Calculated properties

## Fe2MgO4 in R-3m
r2SCAN+U results
net magnetization: 0.00 Bohr magnetons per atom
measured: Fe2MgO4 (spinel, Fd-3m): saturation moment per atom 0.157 μB

## GaLiSe2 in Pna2_1
HSE06 results
theoretical min. direct gap: 3.26 eV
measured: band gap 3.3 eV (powder, diffuse reflectance)

## MoGaTe3 in P3
the study of doping limits (r2SCAN+rVV10, against HSE06's band edges) results
EF − EV at the p-type doping limit: -0.70 eV

## ZrCu2CaO4 in P2/c
r2SCAN results
net magnetization: 0.00 Bohr magnetons per atom

## ZnMg3Se4 in I-42m
r2SCAN+rVV10 results
V/N: 25.1 Å^3/atom

## Ti2ScGeN2 in P6_3/mmc
r2SCAN results
density ρ: 5.45 g/cm^3
signed distance to the hull of all other phases (positive above): 37 meV/atom
E_coh per atom: 6.05 eV/atom
D(EF): 0.40 per eV per atom

## Pd13Y5 in Pm
r2SCAN results
V/N: 18.5 Å^3/atom

## LiSbO3 in R-3
r2SCAN results
V/N: 10.3 Å^3/atom
measured: LiSbO3 (Pnna): volume 10.78 Å³/atom (diffraction)

## InScBa2Se5 in Cmc2_1
the study of doping limits (r2SCAN+rVV10, against HSE06's band edges) results
EF − EV at the p-type doping limit: -0.20 eV
n-type doping limit (E_CBM − EF): 0.11 eV

## B2 VRu in Pm-3m
r2SCAN results
V/N: 13.5 Å^3/atom
measured: volume 13.37 Å³/atom (diffraction)

## Na2Sr4CuZn3AlSi5 in R3m
r2SCAN+rVV10 results
V/N: 22.8 Å^3/atom

## RuNaRb3Br6 in R-3c
r2SCAN+rVV10 results
V/N: 31.0 Å^3/atom